Calculated properties

1. orthorhombic Pt1 Si1 Ta1 (space group Pnma, #62): HSE12 N(E) within ~0.4 eV of EF 0.357 states/eV per atom
2. IrRuRh4Ni2Al8 (space group Imm2): optB86b-vdW N(E) within ~0.4 eV of EF 0.378 states/eV per atom
3. triclinic Mn1 Pd4 (space group P1̄, #2): LDA N(E) within ~0.4 eV of EF 1.124 states/eV per atom, highest spin magnetic moment among all atomic sites 3.811 μ_B
4. cubic Mo1 Ta2 Ti1 (space group Fm3̄m, #225): rMS-RPBEl N(E) within ~0.4 eV of EF 1.368 states/eV per atom
5. CrV2CN2 (space group Fmmm): BEEF-vdW N(E) within ~0.4 eV of EF 0.716 states/eV per atom, highest spin magnetic moment among all atomic sites 1.501 μ_B
6. Co3Cu2AgSb6 (space group R-3), on the lattice of Co3AgPd2Sb6: r2SCAN+rVV10 N(E) within ~0.4 eV of EF 0.577 states/eV per atom
7. tetragonal Ni1 Pt5 (space group P4/mmm, #123), AFM stacking of FM (110) layers: HSE06 N(E) within ~0.4 eV of EF 0.792 states/eV per atom, highest spin magnetic moment among all atomic sites 1.327 μ_B
8. Ta6CrMo5 (space group Immm), +3% biaxial strain in the (010) plane, other dimensions held: HSE12 N(E) within ~0.4 eV of EF 0.699 states/eV per atom
9. orthorhombic Al2 Fe3 Si4 (space group Cmcm, #63): r2SCAN N(E) within ~0.4 eV of EF 0.263 states/eV per atom
10. rhombohedral Cr2 Ga1 N1 (space group R3m, #160), ferromagnetic: AM05 N(E) within ~0.4 eV of EF 1.050 states/eV per atom, spin polarization near EF 3.84 %, highest spin magnetic moment among all atomic sites 0.104 μ_B; vs observed: Cr2 Ga1 N1 (P63/mmc): ordered moment 1.56 μB (for Cr, 6 K, neutron powder diffraction)
11. tetragonal Cl1 Fe1 O3 Sr2 (space group P4/nmm, #129), using the Ca₂FeO₃Cl cell parameters: r2SCAN+D3(BJ) N(E) within ~0.4 eV of EF 0.159 states/eV per atom, spin polarization near EF -60.00 %, highest spin magnetic moment among all atomic sites 3.882 μ_B; vs observed: Cl1 Fe1 O3 Sr2 (P4/nmm): ordered moment 3.93 μB (for Fe, at 4 K, by neutron diffraction, on a powder)
12. hexagonal Ge4 Hf1 Ru6 (space group P6̄m2, #187): PBEsol N(E) within ~0.4 eV of EF 0.916 states/eV per atom, arithmetic mean of the Voigt and Reuss shear moduli 78.44 GPa, polycrystalline Young's modulus (Hill) 211.3 GPa, C11 324.6 GPa, C12 188.4 GPa, C13 186.2 GPa
13. orthorhombic Fe2 La1 N1 Si2 (space group Cmmm, #65): r2SCAN-L (remark: not the ground state) N(E) within ~0.4 eV of EF 0.731 states/eV per atom, highest spin magnetic moment among all atomic sites 1.424 μ_B
14. orthorhombic Hf1 In3 Ti12 (space group Imm2, #44), under an applied pressure of 1.5 GPa: r2SCAN N(E) within ~0.4 eV of EF 1.069 states/eV per atom
15. monoclinic Pd1 Si3 Zr3 (space group C2/m, #12), under biaxial strain of +4.5% in the (001) plane: r2SCAN N(E) within ~0.4 eV of EF 0.444 states/eV per atom, E(ε) − E(0) 57.76 meV per atom, direction-averaged in-plane stress σip (positive for tension) 11.05 GPa
16. orthorhombic Cr2 Hg4 Rh3 Ru3 (space group Pmmm, #47): r2SCAN N(E) within ~0.4 eV of EF 0.828 states/eV per atom, spin polarization near EF 12.34 %, highest spin magnetic moment among all atomic sites 2.157 μ_B
17. tetragonal Al4 Cr1 (space group I4/m, #87), AFM stacking of FM (110) layers: HSE06 N(E) within ~0.4 eV of EF 0.364 states/eV per atom, highest spin magnetic moment among all atomic sites 3.006 μ_B
18. orthorhombic Ni₂Si (dinickel silicide) (space group Pnma, #62), under biaxial strain of -1.5% in the (100) plane: HSE06 N(E) within ~0.4 eV of EF 0.248 states/eV per atom, direction-averaged in-plane stress σip (positive for tension) -3.837 GPa
19. W2MoReSe8 (space group Imm2), +1% biaxial strain in the (010) plane: vdW-DF3-opt1 N(E) within ~0.4 eV of EF 0.254 states/eV per atom
20. trigonal As6 Mo1 Ta1 W4 (space group P3m1, #156), uniaxial strain ∥ [0001]: -1.6%: v2-sregTM N(E) within ~0.4 eV of EF 0.951 states/eV per atom
21. monoclinic Fe1 Mn2 Ni8 Pt1 (space group Cm, #8): HISS N(E) within ~0.4 eV of EF 0.190 states/eV per atom, spin polarization near EF 2.41 %, highest spin magnetic moment among all atomic sites 4.033 μ_B
22. monoclinic Ag1 Au1 Ni2 Se8 (space group C2/m, #12): PBEsol N(E) within ~0.4 eV of EF 0.469 states/eV per atom
23. orthorhombic Mo1 V11 (space group Immm, #71), +1.5% [010] uniaxial strain, lateral dimensions fixed: r2SCAN+SOC N(E) within ~0.4 eV of EF 1.503 states/eV per atom
24. high-temperature trivanadium pentoxide (space group C2/c, #15), under an applied pressure of 5 GPa: PBEsol N(E) within ~0.4 eV of EF 0.650 states/eV per atom, spin polarization near EF 71.29 %, highest spin magnetic moment among all atomic sites 1.559 μ_B; vs observed: V3O5 (P2/c) at ambient pressure: ordered moment 1.28 μB (for V, 1.5 K, neutron powder diffraction)
25. tetragonal Hf1 Mn4 Ti6 Zr1 (space group I4/mmm, #139), under an applied pressure of 20 GPa: r2SCAN (remark: doubtful: the average over energy may be far from the value at the Fermi level itself, and can even change the other way) N(E) within ~0.4 eV of EF 1.011 states/eV per atom
26. monoclinic Hf1 Ni3 P4 Pd1 Ti2 (space group Pm, #6), under an applied pressure of 6 GPa: r2SCAN N(E) within ~0.4 eV of EF 0.324 states/eV per atom
27. K2Ag2TiS4 (space group C2): PBEsol N(E) within ~0.4 eV of EF 0.215 states/eV per atom, spin polarization near EF 19.34 %, highest spin magnetic moment among all atomic sites 0.203 μ_B, relative energy taking the C222 atomic ordering with 100% unlike-species pairs as zero 118.2 meV per atom
28. rhombohedral Ni3 Pt4 (space group R3, #146), spin-unpolarized: TM N(E) within ~0.4 eV of EF 1.859 states/eV per atom
29. cubic O12 Re1 W3 (space group Im3̄m, #229): r2SCAN N(E) within ~0.4 eV of EF 0.132 states/eV per atom
30. orthorhombic Ni3 Pt5 (space group Cmmm, #65), spin-unpolarized: WC N(E) within ~0.4 eV of EF 1.758 states/eV per atom
31. InGa6As5Bi2 (space group Imm2): HLE17 N(E) within ~0.4 eV of EF 0.070 states/eV per atom
32. hexagonal C3 Cr1 Ti1 W1 (space group P6̄m2, #187), ordering with P6̄m2 symmetry, 0% of pairs unlike: r2SCAN N(E) within ~0.4 eV of EF 0.424 states/eV per atom, spin polarization near EF 15.65 %, highest spin magnetic moment among all atomic sites 0.165 μ_B, energy per atom referenced to the P3m1 atomic arrangement 2.903 meV per atom